Calculated properties

TiBeB (space group P63/mmc)
functional: r2SCAN
V/N: 9.7 Å³ per atom

monoclinic Sr₂FeSb₄ (space group C2, monoclinic)
functional: r2SCAN
V/N: 30.5 Å³ per atom

triclinic LaLu₃TeSe₅ (space group P1, triclinic)
functional: optB86b-vdW
V/N: 28.9 Å³ per atom

triclinic CoTiO₂(OH)₃ (space group P1, triclinic)
functional: r²SCAN+rVV10
V/N: 8.5 Å³ per atom

monoclinic Rb₃Cu₂Ge₂Cl₁₃ (space group Cm, monoclinic)
functional: r²SCAN+rVV10
V/N: 24.7 Å³ per atom

orthorhombic Co₂TeO₆ (space group P2₁2₁2, orthorhombic)
functional: r2SCAN
V/N: 10.0 Å³ per atom

tetragonal Rb₂CrVF₆ (space group I4/mmm, tetragonal)
functional: r²SCAN+U
V/N: 15.0 Å³ per atom

monoclinic UTi₂O₆ (space group C2/m, monoclinic)
functional: r2SCAN
V/N: 12.5 Å³ per atom
experimental value: volume 12.45 Å³/atom (diffraction)

Rb2Na9LiO6 (space group P-4m2)
functional: r2SCAN
V/N: 14.7 Å³ per atom

orthorhombic iron telluride (space group Cmme, orthorhombic)
functional: r²SCAN+rVV10
V/N: 25.1 Å³ per atom
experimental value: FeTe (P63/mmc): volume 17.67 Å³/atom (diffraction)

tetragonal MgGa (space group P4/mmm, tetragonal)
functional: PBE
V/N: 19.2 Å³ per atom
experimental value: MgGa (I41/a): volume 19.16 Å³/atom (diffraction)

orthorhombic Sr₂CaGeH₂ (space group Cmcm, orthorhombic)
functional: r²SCANh
V/N: 23.8 Å³ per atom

triclinic Ba₅W₂O₁₁ (space group P1, triclinic)
functional: r2SCAN
V/N: 18.3 Å³ per atom

orthorhombic LiLaTi₂O₆ (space group Pmc2₁, orthorhombic)
functional: r2SCAN
V/N: 11.5 Å³ per atom

tetragonal CaCuSbF (space group P4/nmm, tetragonal)
functional: r2SCAN
V/N: 18.7 Å³ per atom

tetragonal Cs₄TeCl₂ (space group P4/mmm, tetragonal)
functional: r²SCAN+rVV10
V/N: 43.9 Å³ per atom

tetragonal NaCoAs (space group P4/nmm, tetragonal)
functional: PBE
V/N: 17.8 Å³ per atom

tetragonal LuNiBC (space group P4/nmm, tetragonal)
functional: r2SCAN
V/N: 11.3 Å³ per atom

orthorhombic Li₂SiS₃ (space group Cmc2₁, orthorhombic)
functional: PBE
V/N: 19.9 Å³ per atom

Sr2CrOsO6 (space group Fm-3m)
functional: r2SCAN
V/N: 11.9 Å³ per atom

trigonal Na₂PtC₂ (space group P3̄m1, trigonal)
functional: PBE
V/N: 18.8 Å³ per atom

tetragonal RbSrBi (space group P4/nmm, tetragonal)
functional: HSE06
V/N: 49.1 Å³ per atom

tetragonal Ca₂Os₂Al₂B (space group I4/mmm, tetragonal)
functional: r2SCAN
V/N: 19.5 Å³ per atom

Ta2MoBC (space group Cmcm)
functional: r2SCAN
V/N: 12.4 Å³ per atom

CeThNi4Al2 (space group P-6m2)
functional: r2SCAN
V/N: 17.1 Å³ per atom

rhombohedral CaLaIr₄ (space group R3̄m, rhombohedral)
functional: r2SCAN
V/N: 18.5 Å³ per atom

monoclinic V₂O₃H(OH)₂ (space group C2/m, monoclinic)
functional: r²SCAN+rVV10
V/N: 8.3 Å³ per atom

HgB2S4 (space group P21/c)
functional: r²SCAN+rVV10
V/N: 20.6 Å³ per atom

cubic Ni₂VGa (space group Fm3̄m, cubic)
functional: PBE
V/N: 12.2 Å³ per atom
experimental value: volume 12.23 Å³/atom (diffraction)

tetragonal ScW₂O₆ (space group P4₂/mnm, tetragonal)
functional: r2SCAN
V/N: 11.3 Å³ per atom

β-MoB2 (space group R-3m)
functional: PBE
V/N: 9.2 Å³ per atom
experimental value: MoB2 (P6/mmm): volume 8.27 Å³/atom (diffraction)

orthorhombic CsLiCd₂S₃ (space group P222₁, orthorhombic)
functional: r2SCAN
V/N: 26.0 Å³ per atom